Q: What does PBE give for GeBiGaSe4 (space group I-4m2) (at 1 GPa)?
A: The lattice constant a is 5.684 Å, the lattice constant c is 10.81 Å, the density is 6.344 g/cm³, the mean distance to the nearest neighbour is 2.726 Å, the shortest distance from Ga to its first shell of neighbours is 2.569 Å and the longest distance from Ga to its first shell of neighbours is 2.847 Å.

Task: estimate the PBEsol result for Na$_3$Ag$_2$ (space group P4/mmm) (at p = 2 GPa).
Answer: volume 21.9 Å³/atom

Task: estimate the LAK result for Sr2ZrSnO6 (space group I4/m) (-0.8% uniaxial strain along [001]).
Answer: calculated smallest direct gap 5.113 eV

Q: What does vdW-DF-cx give for HfSnS$_4$ (space group P-3m1) ((0001) plane strained biaxially by -1.2%)?
A: The energy relative to the unstrained cell is 3.345 meV/atom and the mean in-plane stress, positive in tension is -2.035 GPa.

In the lab, SiC (R3m) shows a volume of 10.37 Å³/atom (24-layer polytype, diffraction).
Q: What does non-SCC DFTB (tight binding) give for 24R-SiC (space group R3m)?
A: The volume is 10.5 Å³/atom.

Task: estimate the PBE+D3(BJ) result for Al$_2$B$_4$N$_5$As (space group P3m1) (using the Al$_2$B$_4$N$_5$P cell parameters) (remark: doubtful: the k-mesh, or the interpolation on it, may be too coarse).
Answer: density of states within about 0.4 eV of the Fermi level 0.165 states/eV per atom

Q: What does GFN1-xTB (tight binding) give for Bi$_3$TeSe$_2$ (space group P-3m1) ((0001) plane strained biaxially by -1.5%)?
A: The energy relative to the unstrained cell is 2.415 meV/atom and the mean in-plane stress, positive in tension is -0.921 GPa.

Q: What does PBE give for a two-dimensional (2D) nanosheet of TaTe$_2$ (both in-plane lattice constants changed by +1.5%)?
A: The lowest optical phonon at the zone centre (negative if imaginary) is 92.07 cm⁻¹.

Q: What does LDA give for NbWMo$_2$Ge$_8$ (space group Pmmm) (+1% strain applied along the [100] axis)?
A: The density of states within about 0.4 eV of the Fermi level is 0.298 states/eV per atom.

Task: estimate the PBEsol result for TaNbGa$_6$ (space group P4/mmm).
Answer: lowest optical phonon at the zone centre (negative if imaginary) 84.65 cm⁻¹

Task: estimate the PBEsol result for LiFeAs$_2$O$_7$ (space group C2) (remark: doubtful).
Answer: calculated band gap 0.54 eV

Q: What does MACE-MPA-0 (machine-learned potential) give for cubic CsMnF$_3$ (remark: not the ground state)?
A: The longitudinal speed of sound in a polycrystal is 4.475 km/s, the transverse speed of sound in a polycrystal is 2.550 km/s and the elastic Debye temperature is 327.3 K.

Task: estimate the PBE result for KSbO$_2$ (space group R-3m).
Answer: calculated smallest direct gap 1.454 eV

Q: What does PBE+D3(BJ) give for WSeTe (space group P-6m2) (+1.5% biaxial strain in the (0001) plane)?
A: The lowest optical phonon at the zone centre (negative if imaginary) is 26.87 cm⁻¹.

Task: estimate the PBEsol result for CdHgCu$_4$Si$_2$Se$_8$ (space group Pm).
Answer: volume 22.1 Å³/atom

Task: estimate the r2SCAN result for MoGa (space group Cmcm).
Answer: density of states within about 0.2 eV of the Fermi level 0.738 states/eV per atom and mean Fermi velocity 3.902 10⁵ m/s